DFT results

Formula; Symmetry; Case; measured; Theory; Remark; Result
GaSeBr₇; Pc; ε_[100] = -1%, uniaxial; -; PBEsol0; -; calculated direct band gap 3.867 eV
Mn3Co5Pt2; P3m1; -; -; DFT-PBEsol; doubtful: the run may have ended in a false, metastable or unconverged electronic or spin state; enthalpy of formation 0.10 eV/atom
FeCo₂Ni₅; Cmmm; -; -; HISS; -; calculated VBM–CBM gap 0.00 eV
MgPd₃Cu₂; P3̄m1; under biaxial strain of +4.5% in the (101̄0) plane; -; DFT (LDA); -; atomic volume 13.8 Å³/atom
BaPb₂Ag₃O₆; C2/m; -; -; HISS+SOC; -; density of states within about 0.4 eV of the Fermi energy 0.140 states/eV per atom
C5H8N4O4; Cc; at 2 GPa; -; DFT (LDA); -; m_e* 3.58 mₑ
TiMoIr₄Ag₂; P4̄m2; -; -; SevenNet-0 (machine-learned potential); -; atomic volume 15.4 Å³/atom
YSn₂; Cmcm; -; formation enthalpy -195 kJ/mol (give or take 0.043, at room temperature, by calorimetry); MACE-MPA-0 (machine-learned potential); -; enthalpy of formation -0.62 eV/atom
RbLiCrO₄; P31c; -; -; RS-DDH; -; calculated direct band gap 6.239 eV
FeIr₄In₃; P4/mmm; cell parameters taken from FeIr₄Al₃; -; DFT-r2SCAN; -; calculated VBM–CBM gap 0.00 eV
TiZnCd2In3; C2/m; -; -; MACE-MPA-0 (machine-learned potential); -; B_0 57 GPa
Nb₂BiN₆; C2/m; -; -; OFR2; -; calculated VBM–CBM gap 0.00 eV